With LDA, we obtain for a sheet of ordered As2S1.5Te1.5 (under an in-plane biaxial strain of +1.5%) a mean electron effective mass of 0.11 m_e.
With PBEsol, we obtain for Rb2TeBr2Cl2I2 (C2/m) ([010] axis strained uniaxially by -3%) a volume of 35.6 Å³/atom.
Calculations on GaPd6Zr (Amm2) with PBEsol (remark: doubtful: it relaxed to a cell whose proportions differ from the given one's by over 8%) yield a density of states within about 0.4 eV of the Fermi level of 0.491 states/eV per atom and an energy relative to the P4/mmm order of 17.38 meV/atom.
With LDA, we obtain for InB3N2P2 (Pmm2) (remark: doubtful: so small a gap may close between the k-points) a computed band gap of 0.02 eV.
With LDA (VWN), we obtain for KIrSe2 (R-3m) a mean electron effective mass of 0.29 m_e.
Calculations on alpha-Mg2C3 with revTPSS yield a volume of 12.6 Å³/atom.
Calculations on IrAg2BaF8 (P2/m) with SevenNet-l3i5 (machine-learned potential) yield a volume of 16.8 Å³/atom.
With r²SCAN+D3(BJ)-ATM, we obtain for Cd2Zn3Te2O3 (P1) (on the lattice of Mg2Zn3Te2O3) a computed smallest direct gap of 0.542 eV.
Calculations on BeZrIrAl (F-43m) with LAK yield a median energy of the optical transitions of 2.991 eV.
With r2SCAN, we obtain for Al2Ga2B3As7 (R3m) a formation energy of -0.15 eV/atom.
With M05, we obtain for TaCd2N3 (C2/m) (+2.4% uniaxial deformation along [100], cell otherwise fixed) a computed smallest direct gap of 2.900 eV.
Calculations on SiGeO4 (I-4) with mBJ yield a computed band gap of 7.79 eV.
Calculations on ordered BaIrAl3.5Ga0.5 (P2/m) with MACE-MPA-0 (machine-learned potential) yield a formation energy of -0.49 eV/atom.
With PBEsol+DMFT, we obtain for In2ZnNb3 (P4/mmm) (at 9 gigapascals) a largest lasting moment of a d shell in the paramagnet of 0.082 μB, a largest instantaneous moment of a d shell of 1.731 μB and a mass enhancement of the quasiparticles of 1.115.
With PET-OMAD-S+D3(BJ) (machine-learned potential), we obtain for P2-NaCoO2 (P63/mmc) (+4.5% shear strain between [1-100] and [0001]) an energy relative to the unstrained cell of 3.893 meV/atom and a shear stress of 3.040 GPa.
With HSE12s, we obtain for ordered SrTa0.5Nb0.5NO2 (P4bm) a computed band gap of 2.82 eV.
Calculations on Ag4Nb (I4/m) with PBEsol+DMFT yield a computed band gap of 0.00 eV.
Calculations on Sc4ZrN5 (I4/m) with PBEsol yield a lowest optical phonon at the zone centre (negative if imaginary) of 240.4 cm⁻¹.
With PBEsol+DMFT, we obtain for VPSe (Immm) a largest lasting moment of a d shell in the paramagnet of 0.333 μB, a largest instantaneous moment of a d shell of 1.835 μB and a mass enhancement of the quasiparticles of 1.296.
With HSE06, we obtain for Ti5Pt6W (Cmmm) (at the lattice parameters of WRu6Ti5) a density of states within about 0.4 eV of the Fermi level of 0.609 states/eV per atom.
Calculations on ThSi2-type YSi2 (biaxial ε∥ = -0.5%, (110) plane) with HSE06 yield a volume of 19.0 Å³/atom. In experiments on unstrained YSi2 (P6/mmm), the volume is 17.71 Å³/atom (diffraction).
Calculations on Ti3Ir3Ge2Si (P-62m) with PBEsol yield a formation energy of -0.85 eV/atom.
With BEEF-vdW, we obtain for Ti4C2PSe (P-6m2) a formation energy of -1.04 eV/atom.
Calculations on In4Ga2AlP7 (R3m) (+0.5% uniaxial strain along [1-100]) with PBEsol yield a computed smallest direct gap of 0.689 eV.
With PBEsol, we obtain for CuRb5O2Te (P4/mmm) a mean electron effective mass of 0.50 m_e.
With revM11, we obtain for rock-salt CdS (Fm-3m) (+2.4% biaxial strain in the (111) plane) a computed band gap of 5.67 eV. In the lab, unstrained CdS (P63mc) shows a band gap of 2.42 eV.
Calculations on Pb2AgAu8 (C2/m) with PBEsol yield a density of states within about 0.4 eV of the Fermi level of 0.327 states/eV per atom.
Calculations on In5AgAuNi5 (Cm) with r2SCAN yield a density of states within about 0.4 eV of the Fermi level of 0.454 states/eV per atom.
With r2SCAN, we obtain for Co3NbGe2 (P6_3/mmc) a volume of 12.5 Å³/atom.
With MACE-MPA-0 (machine-learned potential), we obtain for AuSrS2 (C2/m) a formation energy of -1.06 eV/atom.
With PBEsol+DMFT, we obtain for Ni3Co3FeMn (Cccm) a largest lasting moment of a d shell in the paramagnet of 2.895 μB and a largest instantaneous moment of a d shell of 3.239 μB.
With LDA, we obtain for LiMnAs (P4/nmm) a net magnetic moment of 0.00 μB/atom.